Relaxed structures from a DFT study of Ag on Bi's site in Bi2Se3 (R-3m)

They can include metastable forms and reference structures, such as a clean host or a free molecule. Learned potentials proposed many of the starting structures, and made any amorphous part.

A periodic cell (Bi2Se3), relaxed in r2SCAN+rVV10:
{"group": "P-1", "cell": {"a": 7.179, "b": 10.87, "c": 10.966, "alpha": 64.38, "beta": 70.89, "gamma": 77.28}, "sites": [["Bi", "2i", 0.0399, 0.1972, 0.1215], ["Bi", "2i", 0.1601, 0.8027, 0.4786], ["Bi", "2i", 0.2401, 0.1972, 0.7215], ["Bi", "2i", 0.3599, 0.8027, 0.0786], ["Bi", "2i", 0.4399, 0.1972, 0.3215], ["Se", "1a", 0, 0, 0], ["Se", "2i", 0.0836, 0.356, 0.2582], ["Se", "2i", 0.1162, 0.644, 0.3418], ["Se", "2i", 0.1999, 0, 0.6], ["Se", "2i", 0.2837, 0.356, 0.8583], ["Se", "2i", 0.3164, 0.644, 0.9417], ["Se", "2i", 0.3999, 0, 0.2], ["Se", "2i", 0.4835, 0.3561, 0.4582]]}

A periodic cell (1 Ag, 19 Bi and 30 Se atoms, charge -2), relaxed in r2SCAN+rVV10:
50
Lattice="-10.3616 3.5894 0 -4.1447 -4.7858 -9.76 -6.217 -5.9823 9.76" pbc="T T T"
Bi -12.449 -2.404 -7.882
Bi -8.291 -2.374 -7.869
Se -14.517 -3.591 -6.303
Se -10.359 -3.571 -6.329
Se -6.219 -3.57 -6.332
Se -12.443 -0.003 -6.336
Se -16.586 -4.779 -3.507
Se -12.438 -4.781 -3.506
Se -8.29 -4.774 -3.475
Se -14.522 -1.2 -3.5
Se -10.385 -1.217 -3.48
Se -6.217 -1.226 -3.491
Bi -18.669 -6.01 -1.972
Bi -10.367 -5.975 -1.961
Bi -6.201 -5.975 -1.913
Bi -14.518 -5.914 -1.906
Bi -12.434 -2.379 -1.922
Bi -8.232 -2.416 -1.867
Bi -4.153 -2.412 -1.907
Bi -10.428 1.133 -1.892
Se -14.527 -3.601 -0.053
Se -16.589 -7.191 -0.046
Se -12.442 -7.188 -0.049
Se -8.295 -7.177 -0.036
Se -10.379 -3.594 -0.036
Se -6.217 -3.604 -0.016
Se -12.445 -0.018 -0.023
Se -8.278 0.013 -0.046
Se -4.142 0.016 -0.031
Bi -10.366 -8.372 1.877
Bi -8.225 -4.805 1.922
Bi -16.56 -4.724 1.914
Bi -12.443 -4.717 1.922
Bi -10.4 -1.221 1.912
Bi -6.182 -1.242 1.911
Bi -2.116 -1.236 1.903
Ag -14.507 -1.173 2.935
Se -10.376 -5.981 3.424
Se -14.506 -5.951 3.471
Se -6.322 -6.044 3.496
Se -12.305 -2.438 3.487
Se -8.263 -2.389 3.458
Se -4.135 -2.237 3.491
Se -14.519 -3.59 6.235
Se -6.22 -3.596 6.232
Se -8.328 -7.222 6.275
Se -10.347 -3.622 6.257
Bi -12.455 -4.768 7.776
Bi -8.314 -4.786 7.789
Se -16.561 -2.393 9.718

A periodic cell (1 Ag, 19 Bi and 30 Se atoms), relaxed in r2SCAN+rVV10:
50
Lattice="-10.3616 3.5894 0 -4.1447 -4.7858 -9.76 -6.217 -5.9823 9.76" pbc="T T T"
Bi -12.449 -2.374 -7.83
Bi -8.287 -2.381 -7.818
Se -14.512 -3.573 -6.254
Se -10.369 -3.526 -6.254
Se -6.202 -3.536 -6.257
Se -12.396 0.058 -6.303
Se -16.615 -4.814 -3.508
Se -12.433 -4.797 -3.504
Se -8.287 -4.769 -3.459
Se -14.471 -1.213 -3.494
Se -6.232 -1.242 -3.453
Se -10.273 -1.239 -3.42
Bi -14.532 -5.983 -1.956
Bi -6.202 -6.026 -1.95
Bi -18.694 -5.981 -1.903
Bi -10.378 -5.995 -1.936
Bi -12.439 -2.434 -1.924
Bi -8.262 -2.429 -1.865
Bi -4.132 -2.407 -1.926
Bi -10.326 1.194 -1.874
Se -14.493 -3.692 -0.119
Se -16.584 -7.18 -0.014
Se -12.447 -7.186 -0.021
Se -8.28 -7.172 -0.024
Se -10.347 -3.602 0.016
Se -8.324 -0.004 0.038
Se -4.165 -0.015 0.005
Se -6.064 -3.681 0.135
Se -12.634 -0.117 0.179
Ag -14.509 -1.141 1.701
Bi -10.361 -8.35 1.93
Bi -12.461 -4.756 1.894
Bi -8.252 -4.761 1.947
Bi -16.532 -4.747 1.864
Bi -10.391 -1.185 1.955
Bi -2.143 -1.204 2.032
Bi -6.154 -1.196 2.051
Se -5.92 -5.818 3.244
Se -12.717 -2.257 3.276
Se -14.508 -5.956 3.466
Se -10.373 -5.957 3.48
Se -8.305 -2.396 3.525
Se -4.145 -2.306 3.547
Se -10.432 -3.675 6.227
Se -8.267 -7.22 6.282
Se -14.574 -3.638 6.303
Se -6.249 -3.614 6.269
Bi -8.332 -4.791 7.814
Bi -12.435 -4.814 7.861
Se -6.234 -5.978 9.747

A periodic cell (1 Ag, 19 Bi and 30 Se atoms, atomic moments summing to 1.4 μB), relaxed in r2SCAN+rVV10:
50
Lattice="-10.3616 3.5894 0 -4.1447 -4.7858 -9.76 -6.217 -5.9823 9.76" pbc="T T T"
Bi -12.434 -2.396 -7.811
Bi -8.292 -2.393 -7.818
Se -14.512 -3.586 -6.265
Se -10.35 -3.589 -6.264
Se -6.233 -3.592 -6.264
Se -12.426 0.018 -6.259
Se -16.589 -4.804 -3.484
Se -12.447 -4.791 -3.469
Se -8.294 -4.803 -3.473
Se -14.509 -1.209 -3.481
Se -10.333 -1.215 -3.452
Se -6.228 -1.204 -3.468
Bi -18.672 -5.986 -1.916
Bi -14.521 -5.951 -1.905
Bi -10.37 -5.989 -1.909
Bi -6.223 -5.993 -1.929
Bi -12.43 -2.399 -1.912
Bi -8.272 -2.406 -1.89
Bi -4.142 -2.388 -1.938
Bi -10.378 1.189 -1.894
Se -10.37 -10.757 0
Se -16.587 -7.178 0.001
Se -12.439 -7.187 0.001
Se -8.297 -7.191 0.005
Se -10.359 -3.585 0.002
Se -6.133 -3.635 0.046
Se -14.502 -3.511 0.049
Se -12.509 -0.036 0.048
Se -8.301 0 -0.001
Se -4.152 -0.003 -0.003
Ag -14.508 -1.195 1.687
Bi -16.56 -4.754 1.944
Bi -12.439 -4.751 1.941
Bi -10.391 -1.214 1.949
Bi -6.197 -1.235 1.94
Bi -2.095 -1.235 1.936
Bi -10.369 -8.368 1.966
Bi -8.247 -4.794 1.952
Se -6.046 -5.884 3.344
Se -4.147 -2.575 3.329
Se -12.611 -2.295 3.331
Se -14.499 -5.962 3.493
Se -10.352 -5.953 3.515
Se -8.288 -2.4 3.497
Se -8.272 -7.179 6.265
Se -14.547 -3.614 6.288
Se -10.399 -3.551 6.276
Se -6.228 -3.595 6.279
Bi -8.308 -4.765 7.829
Bi -12.458 -4.777 7.853

A periodic cell (1 Ag, 19 Bi and 30 Se atoms, charge -1, atomic moments summing to 0.7 μB), relaxed in r2SCAN+rVV10:
50
Lattice="-10.3616 3.5894 0 -4.1447 -4.7858 -9.76 -6.217 -5.9823 9.76" pbc="T T T"
Bi -12.452 -2.387 -7.84
Bi -8.295 -2.373 -7.834
Se -14.515 -3.585 -6.265
Se -6.22 -3.553 -6.278
Se -10.363 -3.544 -6.273
Se -12.423 0.035 -6.298
Se -16.607 -4.799 -3.495
Se -12.44 -4.794 -3.495
Se -8.289 -4.775 -3.461
Se -14.494 -1.21 -3.485
Se -6.225 -1.234 -3.459
Se -10.314 -1.226 -3.424
Bi -18.689 -5.994 -1.916
Bi -14.531 -5.953 -1.926
Bi -10.378 -5.989 -1.942
Bi -6.205 -6.001 -1.926
Bi -12.433 -2.408 -1.901
Bi -8.249 -2.42 -1.86
Bi -4.138 -2.408 -1.916
Bi -10.367 1.172 -1.861
Se -14.504 -3.651 -0.076
Se -16.589 -7.191 -0.021
Se -12.444 -7.192 -0.029
Se -8.292 -7.175 -0.015
Se -10.361 -3.6 0
Se -8.302 0.003 0.013
Se -4.154 -0.003 0
Se -6.107 -3.652 0.09
Se -12.548 -0.081 0.093
Ag -14.496 -1.128 1.787
Bi -10.369 -8.355 1.924
Bi -16.549 -4.73 1.907
Bi -12.448 -4.738 1.919
Bi -10.398 -1.212 1.948
Bi -8.225 -4.784 1.95
Bi -6.162 -1.221 2.006
Bi -2.14 -1.223 1.993
Se -6.024 -5.888 3.32
Se -12.602 -2.31 3.331
Se -14.507 -5.954 3.48
Se -10.363 -5.964 3.478
Se -8.286 -2.402 3.513
Se -4.142 -2.341 3.497
Se -10.408 -3.643 6.241
Se -8.277 -7.218 6.283
Se -14.562 -3.622 6.293
Se -6.235 -3.609 6.26
Bi -12.448 -4.788 7.838
Bi -8.329 -4.783 7.805
Se -6.225 -5.973 9.747

A periodic cell (1 Ag, 37 Bi and 57 Se atoms), relaxed in r2SCAN+rVV10:
95
Lattice="-4.1447 9.5717 -9.76 -14.5063 3.5894 0 -4.1447 11.9646 9.76" pbc="T T T"
Bi -12.441 11.972 -7.858
Bi -8.299 11.958 -7.856
Bi -16.592 11.969 -7.849
Se -4.15 7.186 -6.298
Se -14.505 10.783 -6.302
Se -10.365 10.774 -6.312
Se -6.225 10.766 -6.306
Se -16.583 14.357 -6.296
Se -12.393 14.372 -6.332
Se -8.292 14.352 -6.315
Se -10.372 5.987 -3.471
Se -6.231 5.978 -3.49
Se -16.558 9.579 -3.484
Se -12.425 9.579 -3.455
Se -4.137 9.575 -3.463
Se -8.265 9.571 -3.438
Se -10.288 13.113 -3.408
Se -6.208 13.139 -3.433
Se -14.486 13.152 -3.436
Se -16.581 16.726 -3.437
Se -12.486 16.692 -3.443
Se -8.309 16.721 -3.442
Bi -12.446 4.785 -1.93
Bi -8.292 4.779 -1.938
Bi -4.138 4.791 -1.949
Bi -6.182 8.344 -1.913
Bi -14.498 8.357 -1.921
Bi -10.351 8.372 -1.914
Bi -16.579 11.936 -1.922
Bi -12.422 11.943 -1.882
Bi -8.256 11.94 -1.869
Bi -18.645 15.547 -1.895
Bi -14.524 15.533 -1.88
Bi -6.218 15.55 -1.883
Bi -16.588 19.137 -1.892
Bi -12.458 19.129 -1.896
Bi -8.307 19.139 -1.925
Bi -10.33 15.524 -1.85
Se -4.136 7.074 -0.101
Se -10.369 3.586 -0.016
Se -6.212 3.59 -0.026
Se -2.076 3.567 -0.031
Se -12.433 7.171 -0.005
Se -8.282 7.171 -0.009
Se -14.497 10.768 0.004
Se -10.344 10.752 0.024
Se -12.443 14.346 0.034
Se -8.316 14.354 0.021
Se -18.669 17.936 0.022
Se -10.39 17.932 0.011
Se -14.523 17.951 0.001
Se -20.738 21.526 0.006
Se -16.596 21.529 -0.003
Se -12.442 21.521 -0.02
Se -6.072 10.668 0.137
Se -16.741 14.257 0.149
Ag -4.144 9.608 1.681
Bi -14.521 5.981 1.908
Bi -10.362 5.972 1.92
Bi -6.175 6.007 1.866
Bi -16.628 9.587 1.868
Bi -12.443 9.552 1.94
Bi -8.263 9.572 1.929
Bi -14.551 13.154 1.943
Bi -12.479 16.738 1.944
Bi -8.307 16.74 1.936
Bi -18.668 20.349 1.93
Bi -14.535 20.33 1.916
Bi -10.376 20.332 1.916
Bi -10.369 13.139 1.961
Bi -6.157 13.142 2.033
Bi -16.682 16.738 2.044
Se -16.845 12.078 3.238
Se -5.944 8.512 3.258
Se -14.545 8.381 3.441
Se -10.352 8.35 3.469
Se -12.461 11.936 3.491
Se -8.286 11.934 3.498
Se -14.541 15.541 3.503
Se -10.379 15.546 3.482
Se -18.67 15.599 3.521
Se -6.23 15.583 3.494
Se -16.59 19.183 3.5
Se -12.447 19.151 3.465
Se -10.39 10.739 6.303
Se -6.234 10.727 6.28
Se -14.545 10.76 6.296
Se -16.606 14.349 6.286
Se -12.449 14.35 6.279
Se -8.298 14.289 6.252
Se -18.656 17.957 6.281
Bi -6.232 13.144 7.802
Bi -14.518 13.161 7.83
Bi -10.355 13.155 7.811
Se -4.152 11.959 9.753

A periodic cell (1 Ag, 37 Bi and 57 Se atoms, charge -2), relaxed in r2SCAN+rVV10:
95
Lattice="-4.1447 9.5717 -9.76 -14.5063 3.5894 0 -4.1447 11.9646 9.76" pbc="T T T"
Bi -16.585 11.964 -7.828
Bi -12.432 11.977 -7.825
Bi -8.292 11.987 -7.83
Se -4.15 7.176 -6.274
Se -14.508 10.776 -6.264
Se -10.359 10.779 -6.272
Se -6.223 10.776 -6.274
Se -16.59 14.357 -6.268
Se -12.438 14.357 -6.277
Se -8.289 14.381 -6.251
Se -10.356 5.986 -3.484
Se -6.211 5.997 -3.465
Se -16.58 9.593 -3.462
Se -12.431 9.58 -3.487
Se -8.273 9.573 -3.465
Se -4.145 9.578 -3.464
Se -14.529 13.167 -3.459
Se -10.364 13.165 -3.485
Se -6.199 13.153 -3.465
Se -16.587 16.735 -3.452
Se -12.466 16.737 -3.457
Se -8.277 16.756 -3.499
Bi -12.435 4.793 -1.932
Bi -8.272 4.791 -1.928
Bi -4.138 4.866 -1.856
Bi -14.507 8.39 -1.918
Bi -10.35 8.393 -1.93
Bi -6.187 8.394 -1.87
Bi -8.227 11.94 -1.86
Bi -16.588 11.984 -1.871
Bi -12.41 11.983 -1.935
Bi -18.645 15.533 -1.867
Bi -10.381 15.536 -1.946
Bi -6.223 15.548 -1.933
Bi -16.563 19.137 -1.917
Bi -12.439 19.109 -1.944
Bi -8.298 19.14 -1.94
Bi -14.565 15.517 -1.847
Se -10.366 3.585 -0.001
Se -6.223 3.572 -0.008
Se -2.068 3.577 -0.006
Se -12.434 7.176 -0.001
Se -8.3 7.169 -0.003
Se -4.151 7.186 -0.001
Se -14.505 10.776 0.008
Se -10.373 10.771 -0.011
Se -6.217 10.763 -0.003
Se -16.603 14.345 0.022
Se -12.405 14.36 0.005
Se -8.288 14.374 -0.009
Se -18.651 17.956 0.011
Se -14.483 17.961 0.014
Se -10.364 17.953 0.009
Se -20.718 21.538 0.005
Se -16.579 21.534 0.007
Se -12.425 21.551 0.007
Se -22.79 25.118 0.002
Bi -14.514 5.993 1.928
Bi -10.36 5.984 1.944
Bi -12.424 9.571 1.937
Bi -10.347 13.142 1.929
Bi -12.456 16.729 1.93
Bi -8.29 16.731 1.925
Bi -18.651 20.338 1.943
Bi -14.515 20.333 1.929
Bi -10.369 20.334 1.923
Bi -6.194 6.053 1.962
Bi -16.593 9.644 1.959
Bi -8.218 9.552 1.961
Bi -14.574 13.136 1.958
Bi -6.171 13.108 1.958
Bi -16.634 16.694 1.961
Ag -4.139 9.572 2.853
Se -6.312 8.318 3.532
Se -14.506 8.373 3.478
Se -10.364 8.372 3.484
Se -16.471 11.907 3.543
Se -8.27 11.945 3.508
Se -12.417 11.965 3.476
Se -14.521 15.543 3.508
Se -10.361 15.541 3.487
Se -6.225 15.553 3.481
Se -18.652 15.67 3.54
Se -16.57 19.149 3.484
Se -12.437 19.138 3.488
Se -14.479 10.755 6.288
Se -10.36 10.755 6.27
Se -6.203 10.76 6.265
Se -16.572 14.355 6.271
Se -12.426 14.354 6.271
Se -8.285 14.358 6.283
Se -18.644 17.974 6.282
Bi -14.494 13.155 7.83
Bi -10.333 13.174 7.825
Bi -6.232 13.177 7.821

A periodic cell (38 Bi and 57 Se atoms), relaxed in r2SCAN+rVV10:
95
Lattice="-4.1447 9.5717 -9.76 -14.5063 3.5894 0 -4.1447 11.9646 9.76" pbc="T T T"
Bi -16.582 11.961 -7.827
Bi -12.438 11.962 -7.827
Bi -8.293 11.962 -7.828
Se -4.147 7.178 -6.27
Se -14.508 10.767 -6.269
Se -10.364 10.768 -6.27
Se -6.22 10.767 -6.27
Se -16.581 14.356 -6.27
Se -12.436 14.357 -6.269
Se -8.292 14.356 -6.27
Se -10.359 5.983 -3.49
Se -6.215 5.983 -3.491
Se -16.576 9.573 -3.49
Se -12.431 9.573 -3.491
Se -8.287 9.573 -3.49
Se -4.142 9.573 -3.49
Se -14.504 13.163 -3.49
Se -10.359 13.162 -3.49
Se -6.215 13.162 -3.49
Se -16.576 16.752 -3.49
Se -12.432 16.751 -3.49
Se -8.287 16.752 -3.491
Bi -12.431 4.789 -1.933
Bi -8.285 4.788 -1.934
Bi -4.141 4.789 -1.934
Bi -14.502 8.378 -1.932
Bi -10.358 8.378 -1.934
Bi -6.212 8.378 -1.933
Bi -16.575 11.967 -1.933
Bi -12.43 11.967 -1.934
Bi -8.286 11.967 -1.932
Bi -18.647 15.558 -1.933
Bi -14.503 15.558 -1.932
Bi -10.357 15.556 -1.933
Bi -6.214 15.557 -1.933
Bi -16.575 19.147 -1.933
Bi -12.43 19.146 -1.933
Bi -8.285 19.146 -1.932
Se 0 0 0
Se -10.362 3.589 0
Se -6.217 3.589 0
Se -2.072 3.59 0
Se -12.434 7.179 0
Se -8.289 7.178 -0.001
Se -4.144 7.178 -0.001
Se -14.506 10.768 0
Se -10.362 10.768 0.001
Se -6.216 10.768 0
Se -16.579 14.358 0
Se -12.434 14.358 0
Se -8.289 14.358 0
Se -18.651 17.947 0.001
Se -14.507 17.947 0.001
Se -10.362 17.947 0
Se -20.723 21.536 0
Se -16.579 21.537 0
Se -12.434 21.536 0
Bi -14.51 5.979 1.932
Bi -10.365 5.98 1.933
Bi -6.221 5.979 1.933
Bi -16.582 9.569 1.933
Bi -12.438 9.569 1.933
Bi -8.293 9.568 1.932
Bi -4.148 9.568 1.933
Bi -14.51 13.159 1.932
Bi -10.365 13.158 1.934
Bi -6.221 13.158 1.933
Bi -16.583 16.747 1.933
Bi -12.438 16.748 1.934
Bi -8.293 16.747 1.932
Bi -18.654 20.337 1.934
Bi -14.511 20.338 1.934
Bi -10.365 20.337 1.933
Se -14.509 8.373 3.491
Se -10.364 8.374 3.49
Se -6.219 8.373 3.49
Se -16.58 11.964 3.49
Se -12.437 11.964 3.49
Se -8.292 11.963 3.49
Se -18.654 15.552 3.49
Se -14.509 15.553 3.49
Se -10.364 15.553 3.491
Se -6.22 15.553 3.49
Se -16.581 19.142 3.491
Se -12.436 19.143 3.49
Se -14.504 10.77 6.27
Se -10.359 10.769 6.269
Se -6.214 10.769 6.27
Se -16.576 14.359 6.27
Se -12.432 14.358 6.27
Se -8.287 14.358 6.269
Se -18.649 17.948 6.27
Bi -14.502 13.164 7.828
Bi -10.358 13.163 7.827
Bi -6.214 13.165 7.827

A periodic cell (1 Ag, 37 Bi and 57 Se atoms), relaxed in r2SCAN+rVV10:
95
Lattice="-4.1447 9.5717 -9.76 -14.5063 3.5894 0 -4.1447 11.9646 9.76" pbc="T T T"
Bi -16.589 11.972 -7.835
Bi -12.432 11.981 -7.837
Bi -8.297 11.963 -7.845
Se -4.154 7.186 -6.272
Se -14.503 10.79 -6.274
Se -10.363 10.775 -6.284
Se -6.227 10.768 -6.278
Se -16.585 14.359 -6.27
Se -12.398 14.381 -6.281
Se -8.288 14.358 -6.294
Se -10.37 5.983 -3.493
Se -6.229 5.98 -3.51
Se -16.563 9.577 -3.505
Se -12.428 9.577 -3.482
Se -8.276 9.574 -3.471
Se -4.135 9.571 -3.486
Se -6.216 13.136 -3.457
Se -14.484 13.153 -3.469
Se -16.579 16.725 -3.464
Se -12.48 16.695 -3.456
Se -8.313 16.724 -3.473
Se -10.293 13.115 -3.442
Bi -12.448 4.78 -1.94
Bi -8.293 4.775 -1.947
Bi -4.143 4.796 -1.95
Bi -6.195 8.348 -1.928
Bi -14.507 8.357 -1.934
Bi -10.361 8.37 -1.928
Bi -16.58 11.94 -1.927
Bi -12.422 11.94 -1.896
Bi -8.261 11.937 -1.889
Bi -18.648 15.542 -1.904
Bi -14.512 15.533 -1.909
Bi -10.338 15.521 -1.865
Bi -6.23 15.549 -1.901
Bi -16.593 19.139 -1.91
Bi -12.463 19.119 -1.911
Bi -8.312 19.134 -1.943
Se -4.136 7.084 -0.098
Se -10.366 3.586 -0.01
Se -6.215 3.577 -0.03
Se -2.075 3.569 -0.027
Se -12.432 7.171 0
Se -8.29 7.168 -0.013
Se -14.49 10.769 0.004
Se -10.351 10.755 0.02
Se -12.45 14.346 0.03
Se -8.318 14.351 0.017
Se -18.669 17.942 0.017
Se -14.522 17.945 -0.006
Se -10.387 17.932 0.007
Se -20.736 21.527 0.009
Se -16.597 21.532 -0.001
Se -12.439 21.523 -0.02
Se -8.296 21.529 -0.003
Se -6.074 10.668 0.127
Se -16.734 14.26 0.145
Ag -4.144 9.604 1.708
Bi -14.52 5.989 1.923
Bi -10.355 5.98 1.944
Bi -6.177 6.015 1.88
Bi -16.617 9.599 1.892
Bi -8.241 9.569 1.938
Bi -8.302 16.739 1.949
Bi -14.529 20.333 1.925
Bi -10.373 20.336 1.929
Bi -18.661 20.352 1.945
Bi -12.435 9.56 1.962
Bi -10.37 13.141 1.971
Bi -6.152 13.137 2.041
Bi -14.567 13.154 1.953
Bi -16.671 16.73 2.039
Bi -12.471 16.738 1.953
Se -5.979 8.488 3.265
Se -16.819 12.068 3.282
Se -14.536 8.386 3.481
Se -10.346 8.352 3.507
Se -12.465 11.943 3.518
Se -8.288 11.934 3.52
Se -14.538 15.543 3.525
Se -10.382 15.548 3.507
Se -18.666 15.604 3.547
Se -6.232 15.582 3.518
Se -12.451 19.149 3.489
Se -16.582 19.179 3.514
Se -8.299 14.287 6.228
Se -10.39 10.73 6.269
Se -6.231 10.721 6.256
Se -14.546 10.761 6.266
Se -16.599 14.343 6.259
Se -12.448 14.343 6.256
Se -18.653 17.953 6.259
Bi -10.356 13.149 7.797
Bi -6.24 13.141 7.788
Bi -14.522 13.156 7.819

A periodic cell (1 Ag, 37 Bi and 57 Se atoms, charge -1, atomic moments summing to 0.7 μB), relaxed in r2SCAN+rVV10:
95
Lattice="-4.1447 9.5717 -9.76 -14.5063 3.5894 0 -4.1447 11.9646 9.76" pbc="T T T"
Se -18.646 13.156 -9.74
Bi -16.58 11.97 -7.814
Bi -12.423 11.981 -7.818
Bi -8.289 11.974 -7.827
Se -4.145 7.179 -6.258
Se -14.496 10.784 -6.256
Se -10.354 10.776 -6.266
Se -6.219 10.773 -6.264
Se -16.58 14.363 -6.257
Se -12.408 14.375 -6.261
Se -8.281 14.37 -6.264
Se -10.357 5.982 -3.473
Se -6.215 5.984 -3.477
Se -16.564 9.58 -3.475
Se -12.423 9.577 -3.469
Se -8.271 9.578 -3.455
Se -4.132 9.577 -3.461
Se -14.493 13.163 -3.45
Se -8.286 16.739 -3.464
Se -10.309 13.134 -3.439
Se -6.203 13.147 -3.444
Se -16.572 16.732 -3.444
Se -12.457 16.716 -3.446
Bi -12.436 4.785 -1.921
Bi -8.276 4.783 -1.922
Bi -4.135 4.824 -1.898
Bi -14.503 8.366 -1.918
Bi -10.35 8.379 -1.914
Bi -6.189 8.37 -1.892
Bi -8.24 11.94 -1.861
Bi -16.572 11.958 -1.893
Bi -12.409 11.956 -1.893
Bi -18.639 15.543 -1.876
Bi -14.523 15.527 -1.87
Bi -10.347 15.529 -1.883
Bi -6.218 15.552 -1.897
Bi -16.575 19.141 -1.901
Bi -12.444 19.115 -1.908
Bi -8.298 19.138 -1.922
Se -10.359 3.587 0.012
Se -6.21 3.573 -0.008
Se -2.066 3.57 -0.006
Se -4.135 7.139 -0.041
Se -12.426 7.174 0.014
Se -8.286 7.169 0.004
Se -14.489 10.767 0.016
Se -10.352 10.761 0.019
Se -12.422 14.351 0.03
Se -8.298 14.358 0.022
Se -18.651 17.947 0.03
Se -10.368 17.94 0.026
Se -14.502 17.952 0.015
Se -20.721 21.532 0.027
Se -16.582 21.532 0.021
Se -12.427 21.532 0.01
Se -6.119 10.701 0.089
Se -16.66 14.296 0.094
Ag -4.136 9.625 1.815
Bi -14.513 5.995 1.939
Bi -6.18 6.037 1.936
Bi -16.6 9.622 1.936
Bi -14.517 20.33 1.943
Bi -10.366 20.334 1.943
Bi -10.35 5.985 1.957
Bi -12.419 9.564 1.966
Bi -8.216 9.558 1.964
Bi -14.566 13.142 1.967
Bi -10.354 13.137 1.966
Bi -6.148 13.124 2.02
Bi -16.651 16.714 2.02
Bi -12.459 16.731 1.956
Bi -8.288 16.732 1.956
Bi -18.649 20.344 1.962
Se -6.056 8.442 3.355
Se -16.73 12.032 3.361
Se -14.515 8.389 3.497
Se -10.342 8.36 3.514
Se -12.441 11.948 3.516
Se -8.271 11.937 3.525
Se -14.525 15.537 3.527
Se -10.367 15.541 3.51
Se -18.651 15.562 3.508
Se -6.219 15.564 3.521
Se -12.438 19.139 3.502
Se -16.573 19.16 3.519
Se -10.369 10.74 6.288
Se -6.212 10.735 6.279
Se -14.518 10.767 6.285
Se -16.58 14.348 6.284
Se -12.431 14.347 6.283
Se -8.287 14.317 6.27
Se -18.644 17.949 6.28
Bi -14.504 13.159 7.842
Bi -10.34 13.16 7.831
Bi -6.23 13.154 7.821

A periodic cell (Bi2Se3), relaxed in HSE06:
{"group": "P-1", "cell": {"a": 4.145, "b": 4.145, "c": 10.049, "alpha": 78.1, "beta": 78.1, "gamma": 60.0}, "sites": [["Bi", "2i", 0.3993, 0.3999, 0.8038], ["Se", "1a", 0, 0, 0], ["Se", "2i", 0.218, 0.2129, 0.353]]}

The host's own cell (2 Bi and 3 Se atoms), relaxed in HSE06 with the lattice held:
5
Lattice="-4.1447 0 0 2.0723 -3.5894 0 -2.0723 1.1965 9.76" pbc="T T T"
Se 0 0 0
Bi -2.072 -1.196 1.919
Se 0 -2.393 3.454
Se -4.145 0 6.306
Bi -2.072 -1.196 7.841

A periodic cell (1 Ag, 19 Bi and 30 Se atoms), relaxed in HSE06 with forces of up to 0.12 eV/Å left:
50
Lattice="-10.3616 3.5894 0 -4.1447 -4.7858 -9.76 -6.217 -5.9823 9.76" pbc="T T T"
Bi -12.446 -2.376 -7.848
Bi -8.286 -2.379 -7.837
Se -12.401 0.063 -6.359
Se -14.513 -3.572 -6.299
Se -10.366 -3.53 -6.308
Se -6.204 -3.535 -6.305
Se -16.614 -4.802 -3.457
Se -12.435 -4.8 -3.46
Se -8.288 -4.771 -3.412
Se -14.47 -1.22 -3.442
Se -10.269 -1.245 -3.356
Se -6.233 -1.239 -3.401
Bi -18.699 -5.977 -1.888
Bi -14.537 -5.982 -1.941
Bi -10.379 -5.986 -1.917
Bi -6.205 -6.022 -1.932
Bi -12.442 -2.444 -1.908
Bi -8.265 -2.429 -1.851
Bi -4.143 -2.409 -1.911
Bi -10.333 1.2 -1.857
Se -14.492 -3.697 -0.121
Se -16.584 -7.18 -0.018
Se -12.445 -7.186 -0.027
Se -8.276 -7.175 -0.024
Se -10.348 -3.602 0.017
Se -8.335 0.004 0.033
Se -4.164 -0.01 -0.001
Se -6.057 -3.689 0.143
Se -12.63 -0.125 0.178
Ag -14.509 -1.134 1.685
Bi -16.53 -4.762 1.848
Bi -10.364 -8.348 1.912
Bi -12.456 -4.771 1.869
Bi -8.251 -4.755 1.925
Bi -10.379 -1.185 1.936
Bi -6.145 -1.199 2.033
Bi -2.147 -1.202 2.018
Se -5.928 -5.831 3.191
Se -12.712 -2.268 3.206
Se -14.502 -5.955 3.42
Se -10.365 -5.954 3.429
Se -8.296 -2.4 3.484
Se -4.141 -2.265 3.527
Se -8.286 -7.218 6.342
Se -10.43 -3.696 6.276
Se -6.253 -3.602 6.319
Se -14.581 -3.645 6.359
Bi -8.328 -4.789 7.83
Bi -12.434 -4.811 7.878
Se -6.228 -5.972 9.739

A periodic cell (1 Ag, 19 Bi and 30 Se atoms, charge -1, net moment 1 μB), relaxed in HSE06:
50
Lattice="-10.3616 3.5894 0 -4.1447 -4.7858 -9.76 -6.217 -5.9823 9.76" pbc="T T T"
Bi -12.451 -2.388 -7.857
Bi -8.291 -2.379 -7.85
Se -12.424 0.039 -6.355
Se -14.52 -3.587 -6.319
Se -6.216 -3.551 -6.327
Se -10.362 -3.547 -6.328
Se -16.606 -4.79 -3.441
Se -12.438 -4.797 -3.443
Se -8.291 -4.777 -3.41
Se -14.497 -1.212 -3.431
Se -10.318 -1.231 -3.367
Se -6.228 -1.236 -3.405
Bi -18.693 -5.99 -1.9
Bi -14.534 -5.954 -1.913
Bi -10.378 -5.982 -1.919
Bi -6.208 -5.996 -1.905
Bi -12.437 -2.41 -1.883
Bi -4.146 -2.409 -1.896
Bi -10.37 1.178 -1.851
Bi -8.257 -2.419 -1.846
Se -14.505 -3.661 -0.079
Se -16.589 -7.192 -0.023
Se -12.444 -7.193 -0.031
Se -8.288 -7.178 -0.016
Se -10.363 -3.598 0
Se -8.311 0.008 0.007
Se -4.154 -0.001 -0.004
Se -6.117 -3.65 0.085
Se -12.535 -0.077 0.088
Ag -14.493 -1.122 1.781
Bi -10.368 -8.356 1.906
Bi -8.222 -4.784 1.928
Bi -16.548 -4.737 1.889
Bi -12.439 -4.744 1.9
Bi -10.393 -1.214 1.929
Bi -6.155 -1.221 1.984
Bi -2.144 -1.218 1.973
Se -6.042 -5.903 3.275
Se -12.581 -2.326 3.281
Se -14.502 -5.951 3.422
Se -10.357 -5.962 3.425
Se -8.277 -2.405 3.462
Se -4.14 -2.306 3.466
Se -8.294 -7.219 6.339
Se -10.402 -3.661 6.288
Se -6.243 -3.599 6.315
Se -14.561 -3.626 6.352
Bi -8.329 -4.784 7.825
Bi -12.446 -4.788 7.857
Se -6.218 -5.971 9.741
